Crystal, Symmetry, System, Method, Minimum direct energy gap Eg from HSE06-based G₀W₀ [eV], "Smallest vertical gap relative to the band gap Eg, both from HSE06-based G₀W₀ [eV]", experimental value
PaCI, "P4/nmm, #129", start: HSE06, G0W0@HSE06, 2.26, 0.43, -
cubic Ca3PCl3, -, -, G0W0@HSE06, 4.05, 0.00, -
K9(CN2)4(N3), "P1, #1", start: HSE06, G0W0@HSE06, 6.08, 0.01, -
SrCaPb, "F-43m, #216", start: HSE06, G0W0@HSE06, 1.37, 0.08, -
wurtzite MgTe, -, -, G0W0@HSE06, 4.21, 0.00, "band gap = 3.49 eV (β, wurtzite, direct)"
BaMgSbF, "P4/nmm, #129", start: HSE06, G0W0@HSE06, 2.32, 0.00, -
Sc2TiO2S2, "P6_3/mmc, #194", start: HSE06, G0W0@HSE06, 1.03, 0.00, -
PdSeS, "Pca2_1, #29", start: HSE06, G0W0@HSE06, 1.62, 0.67, "PdSeS (alloy, Pbca): band gap = 0.65 eV"
KSi, "I-43m, #217", start: HSE06, G0W0@HSE06, 2.61, 0.00, -
cubic CsGeCl3, Pm-3m, start: HSE06, G0W0@HSE06, 1.90, 0.00, -
KNaO, "Cmcm, #63", -, G0W0@HSE06, 4.13, 0.00, -
CsMgH3, "Pm-3m, #221", start: HSE06, G0W0@HSE06, 6.35, 2.02, -